AgK₂Se₄V in Fddd, no. 70 / r2SCAN+rVV10 / mean atomic volume 28 Å3/atom; vs experimental value: volume = 28.67 Å³/atom (diffraction)
CdGa₂Se₄ (cadmium selenogallate) in Pc, no. 7 / r2SCAN+rVV10 / magnetization M 0.0 μB/atom
Ag7Ga6Te13 in C2 / r²SCAN / mass per unit volume 5.89 g/cm^3 / energy above the convex hull of competing phases 12 meV per atom / E_coh 2.87 eV per atom / DOS at the Fermi level 0.23 per eV per atom
Al₄As₈GaIn₃ in P4̄, no. 81 / HSE06 / theoretical band gap 1.7 eV